{"formula": "TlBiS2", "sg": "R-3m", "xc": "PBE0@PBE", "calculated band gap [eV]": 1.45, "experiment": "band gap 0.4 eV"}
{"formula": "collinsite (Ca2MgH4P2O10)", "xc": "HSE06@PBE", "calculated band gap [eV]": 7.50}
{"formula": "Zr2FeCu3", "sg": "R-3m", "xc": "optB88-vdW", "remark": "doubtful", "calculated band gap [eV]": 0.00}
{"formula": "ordered In0.75Ga0.25Se0.5S0.5", "sg": "R3m", "xc": "rev-vdW-DF2", "calculated band gap [eV]": 0.32}
{"formula": "NaPb3", "sg": "P4/mmm", "case": "-0.75% equibiaxial strain in (110)", "xc": "DFT (LDA)", "calculated band gap [eV]": 0.00, "experiment": "unstrained NaPb3 (cubic, Pm-3m): band gap 0 eV (a metal, no gap)"}
{"formula": "Sr6CN2Te", "sg": "P4/mmm", "xc": "DFT-PBE", "remark": "doubtful: the gap is so narrow that the bands may be crossed or inverted", "calculated band gap [eV]": 0.12}
{"formula": "GaInAl2N4", "sg": "P4/mmm", "case": "at 4 GPa", "xc": "HSE06@PBE", "calculated band gap [eV]": 2.50}
{"formula": "AgCuCl2", "sg": "R3m", "xc": "revPBE", "calculated band gap [eV]": 0.43}
{"formula": "PbZn3Se2Te2", "sg": "Cm", "case": "+1.2% equibiaxial strain in (010)", "xc": "HSE06@PBE", "calculated band gap [eV]": 1.49}
{"formula": "tetragonal PTO", "sg": "P4mm", "case": "uniaxially strained by -2.25% along [001]", "xc": "GW (G₀W₀@PBE)", "calculated band gap [eV]": 3.53}
{"formula": "IrCu", "sg": "R-3m", "xc": "PW91", "calculated band gap [eV]": 0.00}
{"formula": "rock-salt calcium sulphide", "case": "P = 6 GPa", "xc": "GLLB-SC", "calculated band gap [eV]": 4.33, "experiment": "CaS (Fm-3m) at ambient pressure: band gap 4.4 eV (indirect)"}
{"formula": "Ba2SnTiO6", "sg": "P4/mmm", "case": "+4.5% equibiaxial strain in (001)", "xc": "GLLB-SC", "calculated band gap [eV]": 3.40}
{"formula": "In5Sb4As", "sg": "R3m", "case": "on the lattice of Ga5Sb4As", "xc": "DFT-PBEsol", "calculated band gap [eV]": 0.00}
{"formula": "ordered Hf0.5Zr0.25Ti0.25Se2", "sg": "I-42m", "xc": "DFT (LDA)", "calculated band gap [eV]": 0.21}
{"formula": "wolframite-type scandium tantalate", "sg": "P2/c", "case": "uniaxially strained by +3% along [001]", "xc": "DFT-HSE06", "calculated band gap [eV]": 5.59}
{"formula": "ordered Hf0.5Ti0.5WN2O2", "sg": "Cm", "xc": "DFT-PBEsol", "calculated band gap [eV]": 0.94}
{"formula": "Ti3Al5", "sg": "Pmmm", "case": "+3% (001) biaxial strain, out-of-plane dimension fixed", "xc": "DFT-r2SCAN", "calculated band gap [eV]": 0.00}
{"formula": "HfCl4 (hafnium tetrachloride)", "sg": "P2/c", "xc": "optB88-vdW", "calculated band gap [eV]": 3.83}
{"formula": "HfSiO4 (hafnium orthosilicate)", "sg": "Imm2", "xc": "DFT-PBEsol", "calculated band gap [eV]": 4.87, "experiment": "HfSiO4 (amorphous): band gap 6.0 eV"}
{"formula": "InTe (indium monotelluride)", "sg": "P6_3/mmc", "case": "-3.6% equibiaxial strain in (0001)", "xc": "DFT-HSE06", "calculated band gap [eV]": 0.91, "experiment": "InTe (P63/mmc): band gap 1.8 eV (film, 2 layers, scanning tunnelling spectroscopy)"}
{"formula": "ordered Si0.5Ge0.5", "sg": "Pmm2", "xc": "PBE0@PBE", "calculated band gap [eV]": 1.67, "experiment": "Si0.5Ge0.5 (alloy, amorphous): optical gap 1.43 eV (film, hydrogenated a-Si,Ge:H, about 50 at.% Ge, magnetron sputtered, Tauc plot)"}
{"formula": "Sn6Bi3I2Cl", "sg": "C2/m", "case": "P = 0.5 GPa", "xc": "HSEsol", "calculated band gap [eV]": 0.00}
{"formula": "ordered Hf0.5Ti0.5O2", "sg": "C2/m", "case": "+1.6% (001) biaxial strain, out-of-plane dimension fixed", "xc": "rev-vdW-DF2", "calculated band gap [eV]": 2.72, "experiment": "Hf0.5Ti0.5O2 (orthorhombic, Pbcn): optical gap 3.42 eV (film, annealed, indirect allowed transition, XPS Hf:Ti 0.38:0.62, optical absorption)"}
{"formula": "ZnMoS", "sg": "Pnma", "case": "at the lattice parameters of ZnBiS", "xc": "DFT-PBEsol", "calculated band gap [eV]": 0.00}
{"formula": "SrCaZr2O6", "sg": "P4/mmm", "xc": "PBE0@PBE", "calculated band gap [eV]": 5.93}
{"formula": "SrSn2As2", "sg": "R-3m", "case": "-1.6% equibiaxial strain in (0001)", "xc": "DFT-PBE", "calculated band gap [eV]": 0.00}
{"formula": "AgSn2", "sg": "P6/mmm", "case": "at the lattice parameters of AgBi2", "xc": "LAK", "calculated band gap [eV]": 0.00}
{"formula": "ordered AgGa0.5Al0.5S2", "sg": "Ama2", "xc": "DFT-PBEsol", "remark": "doubtful: the gap is so narrow that the bands may be crossed or inverted", "calculated band gap [eV]": 0.10}
{"formula": "ordered Cu2Ge0.5Si0.5Sb2", "sg": "Amm2", "xc": "DFT-PBEsol", "calculated band gap [eV]": 0.00}
{"formula": "ordered Cd0.25Hg0.75Br2", "sg": "P-42m", "case": "-1% equibiaxial strain in (001)", "xc": "PBE0@PBE", "calculated band gap [eV]": 3.36}
{"formula": "CsTlCl2", "sg": "P-3m1", "xc": "PBE0@PBE", "calculated band gap [eV]": 5.26}